Simulation summary

[GGA-PBEsol] In3AlN2Sb2 (Cmm2, orthorhombic): V/N = 22 Å³ per atom
[PET-OMat-S+D3(BJ) (machine-learned potential)] AsTaF8 (Cmmm), at 1.5 GPa: V/N = 14 Å³ per atom
[GGA-PBEsol] TlInSSe (R3m): V/N = 25 Å³ per atom
[r²SCAN] Mg4SSe2Te (P3m1, trigonal): V/N = 27 Å³ per atom
[PW91] AlTaO4 (P-4m2): V/N = 10 Å³ per atom; vs experiment: AlTaO4 (C2/m): volume 11.73 Å³/atom (diffraction)
[GGA-PBEsol] Ga4PAsSb2 (Cm), +0.8% biaxial strain in the (001) plane: V/N = 25 Å³ per atom
[LDA] Sr3SO6 (Cmcm, orthorhombic), at 2 GPa: V/N = 17 Å³ per atom
[SevenNet-l3i5 (machine-learned potential)] beta-dizinc pyrophosphate (C2/m, monoclinic), at 3 GPa: V/N = 11 Å³ per atom; vs experiment: Zn2P2O7 (C2/c) at ambient pressure: volume 11.02 Å³/atom (350 K, diffraction)
[PBE+D3(BJ)] TaSSe (R3m): V/N = 20 Å³ per atom
[PET-OMAD-S (machine-learned potential)] cubic tricesium antimonide (Fm-3m, cubic), uniaxial [110] strain of -1.2%: V/N = 46 Å³ per atom
[GGA-PBE] Al2AsP (P-4m2), -1.5% uniaxial strain along [001]: V/N = 22 Å³ per atom
[GGA-PBE] PbGe2C (P-6m2, hexagonal): V/N = 22 Å³ per atom
[r²SCAN] zinc-blende Si0.5Ge0.5, -0.75% equibiaxial strain in (001): V/N = 21 Å³ per atom
[vdW-DF-C09] Sn3Ge4Si3 (Cm), +3% biaxial strain in the (11-20) plane: V/N = 27 Å³ per atom
[PBE+D3(BJ)] high quartz (silicon(IV) oxide), at 4 GPa: V/N = 13 Å³ per atom; vs experiment: SiO2 (P6222) at ambient pressure: volume 13.23 Å³/atom (diffraction)
[GFN1-xTB (tight binding)] B4PN3 (P-43m, cubic): V/N = 7 Å³ per atom
[PBE+U] CsK2CoF5 (P4/mbm): V/N = 20 Å³ per atom
[LDA] TiCrI6 (R3): V/N = 32 Å³ per atom
[GGA-PBE] MoAg (Pmma, orthorhombic): V/N = 16 Å³ per atom
[SevenNet-0 (machine-learned potential)] EuSnNSb (P3m1, trigonal) (remark: doubtful: it relaxed to a cell whose proportions differ from the given one's by over 8%): V/N = 24 Å³ per atom
[GGA-PBEsol] ZrPtSi (Pnma): V/N = 16 Å³ per atom; vs experiment: volume 16.17 Å³/atom (295 K, diffraction)
[PET-OMat-S (machine-learned potential)] ZrNbN2 (P4/mmm, tetragonal), -1.5% equibiaxial strain in (001): V/N = 11 Å³ per atom
[PET-OMat-S (machine-learned potential)] FeCoPdCu (Pmmm, orthorhombic), +3% equibiaxial strain in (001): V/N = 13 Å³ per atom
[SevenNet-0 (machine-learned potential)] GaLuO3 (R-3): V/N = 12 Å³ per atom